Within r²SCAN, rhombohedral Na₄Cl (R-3m) is found to have a volume of 33.0 Å3/atom.
trigonal Mg₃Be₂P₂S₂ (P-3m1) was studied in HSE06+D3, where its volume equals 15.0 Å3/atom.
Ba2HgGe (Fm-3m) was studied in r2SCAN+rVV10, where its volume equals 33.7 Å3/atom.
rhombohedral PtBe₄Al (R-3m) was studied in r²SCAN, where its volume equals 9.9 Å3/atom.
monoclinic SmBi₉ (P2/m) (without spin polarization) was studied in r2SCAN+rVV10, where its volume equals 33.7 Å3/atom.
Within r²SCAN, orthorhombic Cd₂AsP (P2₁2₁2₁) is found to have a volume of 22.8 Å3/atom.
Within r2SCAN+rVV10, LiGe3Te4 (Pm-3m) is found to have a volume of 25.2 Å3/atom.
Within vdW-DF-cx, trigonal PoS₂ (P-3m1) is found to have a volume of 25.5 Å3/atom.
Within r2SCAN+U, cubic K₂TiW₃O₁₂ (Pn-3m) is found to have a volume of 12.8 Å3/atom.
rhombohedral CsLuMg₆S₈ (R-3m) was studied in HSE, where its volume equals 24.1 Å3/atom.
Within r²SCAN, wurtzite zinc oxide (P6₃mc) is found to have a volume of 11.8 Å3/atom. In experiments on it, the volume is 11.90 Å³/atom (293 K, diffraction).
Within r2SCAN+rVV10, rhombohedral Pr₄BiPdTe₃ (R3m) is found to have a volume of 30.9 Å3/atom.
tetragonal Tl₂GeTe₅ (I4/mcm) was studied in r2SCAN+rVV10, where its volume equals 32.6 Å3/atom.
Within r²SCAN, monoclinic SrSb₃ (C2/m) is found to have a volume of 34.2 Å3/atom.
tetragonal Zn₄Si (I4/m) was studied in r²SCAN, where its volume equals 14.6 Å3/atom.
Within r²SCAN, half-Heusler LiAlSi is found to have a volume of 17.2 Å3/atom. Measurements on LiAlSi (F-43m) find a volume of 17.38 Å³/atom (diffraction).
Within r²SCAN, LaYSb2Se6 (Pmn21) is found to have a volume of 27.6 Å3/atom.
trigonal LiPdGa (P-3m1) was studied in r²SCAN, where its volume equals 14.0 Å3/atom.
Within HSE, cubic TaOsZnAl (F-43m) is found to have a volume of 14.9 Å3/atom.
Ca2SnO4 (Pbam) was studied in r2SCAN+rVV10, where its volume equals 12.9 Å3/atom. Experimentally, it has a volume of 13.02 Å³/atom (diffraction).
SmLu2Bi3 (P-3m1) was studied in r²SCAN, where its volume equals 30.9 Å3/atom.
Within r²SCAN, cubic Ir₂CoGa (Fm-3m) is found to have a volume of 13.3 Å3/atom.
Within r²SCAN, orthorhombic MgHgAs₄ (F222) is found to have a volume of 25.1 Å3/atom.
trigonal Rb₂Ba₆Pd (P-3m1) was studied in optB86b-vdW, where its volume equals 58.7 Å3/atom.